Calculated properties

With DFT-r2SCAN, we obtain for cubic Co<sub>21</sub>Ge<sub>2</sub>B<sub>6</sub> in Fm-3m a formation enthalpy of -0.1 eV per atom. Calculations on SrCuZn(PO4)2 in P-1 with r²SCAN+U yield a formation enthalpy of -2.4 eV per atom. Calculations on NaLi2Co(CO3)(PO4) in P21 with r²SCAN+U yield a formation enthalpy of -2.2 eV per atom. With DFT-r2SCAN, we obtain for orthorhombic RuPuB<sub>4</sub> in Pbam a formation enthalpy of -0.6 eV per atom. With DFT-r2SCAN, we obtain for tetragonal Cu<sub>2</sub>Sr<sub>3</sub>O<sub>7</sub> in I4/mmm a formation enthalpy of -1.8 eV per atom. Calculations on tetragonal BeLi<sub>2</sub>SiTe<sub>4</sub> in I-4 with r²SCAN+rVV10 yield a formation enthalpy of -0.6 eV per atom. With DFT-r2SCAN, we obtain for tetragonal HgPbK<sub>2</sub>F<sub>6</sub> in P4mm a formation enthalpy of -2.4 eV per atom. Calculations on monoclinic ZrSc<sub>5</sub> in Cm with DFT-r2SCAN yield a formation enthalpy of 0.0 eV per atom. With DFT-r2SCAN, we obtain for Ni2RuAl3 in P4/mmm a formation enthalpy of -0.7 eV per atom. With DFT-r2SCAN, we obtain for tetragonal ReRb<sub>2</sub>ClF<sub>5</sub> in I4mm a formation enthalpy of -2.5 eV per atom. With DFT-r2SCAN, we obtain for cubic Ga<sub>3</sub>OsBa in Pm-3m a formation enthalpy of -0.5 eV per atom. With DFT-r2SCAN, we obtain for Li5In4 in P-3m1 a formation enthalpy of -0.4 eV per atom. Calculations on monoclinic TaHf<sub>2</sub>Mg<sub>3</sub>N<sub>6</sub> in C2/m with DFT-r2SCAN yield a formation enthalpy of -1.5 eV per atom. With r²SCAN+U, we obtain for monoclinic FeBiLaBaO<sub>6</sub> in Cm a formation enthalpy of -2.4 eV per atom. With r²SCAN+U, we obtain for orthorhombic Cu<sub>3</sub>Ag<sub>4</sub>F<sub>10</sub> in Immm a formation enthalpy of -1.5 eV per atom. Calculations on trigonal PuU<sub>2</sub>Rb<sub>3</sub>O<sub>9</sub> in P-3m1 with DFT-r2SCAN yield a formation enthalpy of -3.1 eV per atom. With DFT-r2SCAN, we obtain for tetragonal In<sub>2</sub>Pd<sub>6</sub>B in P4/mmm a formation enthalpy of -0.5 eV per atom. Calculations on B33 zirconium cobalt with DFT-r2SCAN yield a formation enthalpy of -0.2 eV per atom. When ZrCo (Pm-3m) is measured, the formation enthalpy is -71.6 kJ/mol, or -0.371 eV/atom (298 K, direct synthesis calorimetry). Calculations on rhombohedral Pd<sub>6</sub>Ba<sub>2</sub>SiSb in R-3m with DFT-r2SCAN yield a formation enthalpy of -0.7 eV per atom. Calculations on orthorhombic NpBaLiSe<sub>3</sub> in Cmcm with r²SCAN+rVV10 yield a formation enthalpy of -2.0 eV per atom. With r²SCAN+rVV10, we obtain for orthorhombic Rb<sub>4</sub>P<sub>21</sub>I in Cmcm a formation enthalpy of -0.4 eV per atom. Calculations on orthorhombic ZnRhRuY<sub>2</sub> in Imm2 with DFT-r2SCAN yield a formation enthalpy of -0.6 eV per atom. With r²SCAN+rVV10, we obtain for Cs2RbRuCl6 in Fm-3m a formation enthalpy of -1.8 eV per atom. Calculations on monoclinic AlCu<sub>11</sub>La in C2/m with DFT-r2SCAN yield a formation enthalpy of -0.1 eV per atom. With DFT-r2SCAN, we obtain for cubic Ta<sub>2</sub>Ag<sub>2</sub>O<sub>7</sub> in Fd-3m a formation enthalpy of -2.0 eV per atom. Calculations on orthorhombic MoCsF<sub>6</sub> in Immm with r²SCAN+U yield a formation enthalpy of -2.8 eV per atom. Experiment gives MoCsF6 (phase not stated) a formation enthalpy of -2092 kJ/mol, or -2.71 eV/atom. Calculations on tetragonal AgNiMg<sub>4</sub> in P4/mmm with DFT-r2SCAN yield a formation enthalpy of -0.1 eV per atom. Calculations on tetragonal CdAgRbTe<sub>2</sub> in I-4m2 with r²SCAN+rVV10 yield a formation enthalpy of -0.7 eV per atom. With r²SCAN+rVV10, we obtain for monoclinic C<sub>12</sub>H<sub>11</sub>NO<sub>3</sub>S<sub>2</sub> in P2<sub>1</sub> a formation enthalpy of -0.1 eV per atom. Calculations on Fr2Cu2F7 in C2/m with DFT-r2SCAN yield a formation enthalpy of -2.2 eV per atom. With r²SCAN+rVV10, we obtain for monoclinic MnCuNaTe<sub>3</sub> in P2<sub>1</sub>/m a formation enthalpy of -0.5 eV per atom. Calculations on Mn4OF6 in P42/nmc with r²SCAN+U yield a formation enthalpy of -2.8 eV per atom.